First-principles data

Formula	Space group	Case	Functional	Remark	Result	measured
(10-10) trigonal Hf3CN2 surface	P-3m1	5.6 Å thick	GGA-PBE	-	workfunction 3.87 eV	-
monoclinic CdInS2Br	C2/m	-	GGA-PBE	-	mean separation ⟨d⟩ between indium and its 5 closest neighbors 2.650 Å	-
monoclinic InGaP2 (indium gallium phosphide)	Cm	Hf_In (site 1 of 2), with 11.1% hafnium	GGA-PBEsol	-	a 6.925 Å; unit-cell parameter b 12.05 Å; c lattice constant 6.897 Å; average distance from the dopant site to its 4 nearest neighbors 2.495 Å; ΔV/V (per-atom volumes) 0.407 %	-
Hf3Si3N8	Imm2	-	GGA-PBE	-	conduction-band effective mass 0.46 m0	-
CoAu3Cu2Sn6	P-3m1	(10-10) surface, 3.6 Å film	r²SCAN	-	workfunction 4.56 eV	-
HfZrSe4	P21/m	sheet, 2 layers	MS2	-	electron affinity 5.21 eV	-
monoclinic HfZrTi2O8 (hafnium zirconium titanium oxide)	P2	-	MACE-MPA-0 (machine-learned potential)	-	volume per atom 13.2 A^3/atom	-
AlBN2	-	2D sheet	rVV10	-	ionization energy 5.31 eV	-
monoclinic YSc4GaN6 (yttrium scandium gallium nitride)	P2/m	O_N (site 2 of 4), 1/12 substitution	SevenNet-l3i5 (machine-learned potential)	-	substitution energy E_sub -3.33 eV	-
(010) orthorhombic CsNC surface	Amm2	17.2 Å thick	GGA-PBEsol	-	electron affinity 1.59 eV	-
(11-20) alpha-manganese telluride surface	P6_3/mmc	4.2 Å thick	GGA-PBE	not the ground state	average distance from each atom to its closest neighbor 2.776 Å; film thickness (nucleus to nucleus) 2.952 Å; shortest interatomic distance d_min 2.776 Å	-
Al2GaAs3	Cc	-	GGA-PBEsol	-	hole effective mass (harmonic mean over directions) 0.184 m0	-
(010) monoclinic Al4PAsSb2 surface	Cm	10.4 Å thick	r²SCAN	-	surface energy σ 0.66 J/m^2	-
tetragonal CoAg intermetallic	P4/mmm	-	r²SCAN	-	magnetic moment 0.96 μB/atom	-
orthorhombic Ga2AlN3 (gallium aluminum nitride)	Imm2	(010) face, 14.2 Å thick	GGA-PBEsol	-	computed bandgap 2.12 eV	Ga2AlN3 (alloy, P63mc): band gap = 4.09 eV (film, photoluminescence peak)
(10-10) WZ gallium arsenide surface	-	10.3 Å thick	HSE06@PBE	-	electron affinity 3.60 eV	GaAs (F-43m): electron affinity = 4.07 eV (p-type)
InGaBi2	P3m1	(11-20) surface, 7.0 Å film	PBE+D3	-	electron affinity 4.12 eV	-
CdNiCl4	C2/m	-	DFT-LDA	-	computed bandgap 0.74 eV	-
rhombohedral Ti4NbN5 (titanium niobium nitride)	R-3m	-	GFN1-xTB (tight binding)	-	VRH shear modulus G 110.3 GPa; Hill-averaged Young's modulus 286.0 GPa; elastic constant C11 408.9 GPa; elastic constant C12 161.1 GPa; elastic constant C13 154.5 GPa; elastic constant C33 352.2 GPa	-
monoclinic Hf2ZrS6 (hafnium zirconium sulfide)	C2/m	-	GGA-PBEsol	doubtful: it includes the strain energy of another functional's geometry	E_form -1.60 eV/atom	-
rhombohedral Pb4SnS5 (lead tin sulfide)	R-3m	(11-20) face, 8.4 Å thick	GGA-PBE	-	average distance from each atom to its closest neighbor 2.724 Å; film thickness (nucleus to nucleus) 6.579 Å; shortest interatomic distance d_min 2.635 Å	-
ZnTiO3	Pna21	-	GGA-PBE	-	transverse acoustic velocity vT in polycrystalline form 3.300 km/s; Debye temperature derived from elastic moduli 493.5 K	-
(001) cubic NiAsSe surface	P2_13	5.9 Å thick	GGA-PBE	-	average distance from each atom to its closest neighbor 2.367 Å; film thickness (nucleus to nucleus) 4.424 Å; shortest interatomic distance d_min 2.321 Å	-
orthorhombic CsCaI2Br	Pmmm	neutral I_Br, 30-atom supercell	GGA-PBEsol	-	computed largest energy gap near the Fermi level 3.548 eV; computed energy gap between occupied and unoccupied states 3.548 eV	-